First-principles data

formula	space group	system	theory	remark	result	lab value
trigonal Mg₂CaSb₂(0001) surface	P3̄m1, No. 164	15.2 Å thick film	PBE	-	γ_surf 0.5 J/m²	-
hexagonal TiSiC₂(101̄0) surface	P6₃mc, No. 186	13.8 Å thick film	PBE	-	mean nearest-neighbour distance 1.897 Å; distance between the top and bottom atomic planes of the slab 13.35 Å; shortest interatomic distance d_min 1.798 Å	-
trigonal SnSiGe₂	P3m1, No. 156	Bi-for-Sn substitution (site 3 of 3), substituted fraction x = 1/9	PBEsol	-	a-axis length 4.150 Å; c-axis length 20.26 Å; average of the 4 shortest interatomic distances from the doping site 2.713 Å; relative change in volume per atom 1.294 %	-
L12 SnMg₃	-	-	LDA	doubtful	density of states within about 0.4 eV of the Fermi energy 0.428 states/eV per atom	-
Ba2IrO4	I4/mmm	-	r2SCAN+D3(BJ)-ATM	-	density of states within about 0.4 eV of the Fermi energy 0.424 states/eV per atom	-
monoclinic NiCoFe(001) surface	P2/m, No. 10	18.2 Å thick film	PBE	-	mean nearest-neighbour distance 2.439 Å; distance between the top and bottom atomic planes of the slab 16.25 Å; shortest interatomic distance d_min 2.411 Å	-
Cu3Au-type PtCu₃	-	-	LDA	-	calculated band-gap energy 0.0 eV	band gap = 0 eV (ordered L1_2, metallic, no gap)
monoclinic Sn₃GeAsS₂Cl	Pm, No. 6	-	LDA	-	ΔEf -0.4 eV/atom	-
CdZnSn2O6	R3	In substituting for Zn, 1 in 4	PBE	-	a-axis length 5.515 Å; c-axis length 14.82 Å; average of the 3 shortest interatomic distances from the doping site 2.168 Å; relative change in volume per atom 2.159 %	-
orthorhombic GeAsSe	Pnna, No. 52	sheet, 3-layer	revPBE+D3(BJ)	-	ionization energy 5.5 eV	-
monoclinic PtSnS₂Se₂	Pm, No. 6	sheet, 2-layer	r2SCAN	doubtful	ionization energy 5.5 eV	-
orthorhombic Sn₈AuPd	C222, No. 21	-	PBE	doubtful	density of states within about 0.2 eV of the Fermi energy 0.438 states/eV per atom	-
lithium iodide	-	(110) film, ≈11 Å thick, I → Cl substitution at the outermost I sites	PBE	-	ionization energy 4.7 eV	-
monoclinic LiNaB₂O₄	Pc, No. 7	-	PBE+D3	-	calculated band-gap energy 5.0 eV	-
rhombohedral ZnMgSiGeO₆	R3, No. 146	-	PBE	-	elastic modulus C33 265.9 GPa; elastic modulus C44 47.31 GPa; highest Γ-point phonon frequency of the simulation cell 707.2 cm^-1; mixing energy relative to MgZnSi₂O₆ and MgZnGe₂O₆ in the R3 structure 6.711 meV per atom; νH 0.295; longitudinal sound speed in the polycrystalline material 7.436 km s⁻¹	-
orthorhombic Pt₂Ru	Immm, No. 71	neutral Pt antisite on the Ru site, 27 atoms per supercell	PBE	-	density of states within about 0.4 eV of the Fermi energy 1.442 states/eV per atom	-
NbW	Cmme	(010) surface, 4.6 Å film	WC	doubtful: it includes the strain energy of another functional's geometry	γ_surf 2.9 J/m²	-
cubic copper(I) oxide(111) surface	Pn3̄m, No. 224	9.8 Å thick film	r2SCAN	doubtful: it includes the strain energy of another functional's geometry	γ_surf 1.0 J/m²	-
PbGe	F-43m	As substituting for Ge, 1 in 16	rev-vdW-DF2	-	density of states within about 0.4 eV of the Fermi energy 0.204 states/eV per atom	-
monoclinic molybdenum diselenide	P2₁/m, No. 11	sheet, 4-layer	LDA	-	energy of cleavage 0.2 J/m²	-
anduoite (ruthenium diarsenide)	-	Se-for-As substitution, substituted fraction x = 1/16	PBEsol	doubtful	calculated widest band gap in the vicinity of the Fermi level 0.457 eV; calculated HOMO-LUMO energy gap ΔEHL 0.000 eV	undoped RuAs2 (Pnnm): optical gap = 0.8 eV (powder, 295 K, approximate, diffuse reflectance)
trigonal NbTaN	P3m1, No. 156	-	AM05	-	density of states within about 0.2 eV of the Fermi energy 0.366 states/eV per atom; Fermi velocity averaged over the Fermi surface 6.610 10⁵ m/s	-
BiSb3Te6	P1	As substituting for Te (site 3 of 6), 1 in 18	r2SCAN+D3(BJ)	-	calculated widest band gap in the vicinity of the Fermi level 0.419 eV; calculated HOMO-LUMO energy gap ΔEHL 0.000 eV	undoped BiSb3Te6 (alloy, R-3m): band gap = 0.17 eV (FTIR absorption edge)
orthorhombic Zn₂Mg₃O₅(010) surface	Immm, No. 71	4.2 Å thick film	LDA	-	γ_surf 1.1 J/m²	-
ScIn2GaO6	R3	neutral Ga-on-In antisite (site 2 of 2), 40-atom cell, from the pure elements	PBE	-	energy of formation -0.3 eV	-
vanadium dioxide(R)	-	(100) facet, 11.3 Å thick film	PBEsol	-	γ_surf 0.7 J/m²	-
rhombohedral molybdenum disulphide	-	-	HSE06	-	calculated band-gap energy 1.3 eV	-
tetragonal BiNa(110) surface	P4/mmm, No. 123	9.6 Å thick film	AM05	-	vacuum work function 2.7 eV	-
orthorhombic Ti₂ZrN₃	Immm, No. 71	Mn-for-Ti substitution, doped with 10% manganese	LDA	-	density of states within about 0.4 eV of the Fermi energy 0.403 states/eV per atom; spin polarization near EF -0.60 %; total spin moment ms of the cell 4.285 μ_B; maximum site-projected spin moment 4.050 μ_B	-
monoclinic hafnium trialuminide	C2/m, No. 12	neutral Al vacancy defect (site 2 of 3), supercell size: 32 atoms, chemical potential limit: Hf-rich	PBEsol	-	energy of formation 1.4 eV	-
orthorhombic Ti₂PbSrO₆	Pmm2, No. 25	-	r2SCAN	-	calculated widest band gap in the vicinity of the Fermi level 2.490 eV; calculated HOMO-LUMO energy gap ΔEHL 2.490 eV	Pb0.5Sr0.5TiO3 (alloy): optical gap = 3.55 eV (film)
cubic manganese	Fm3̄m, No. 225	-	LDA	-	bulk elastic modulus 347 GPa	Mn (α, I-43m): bulk modulus = 120 GPa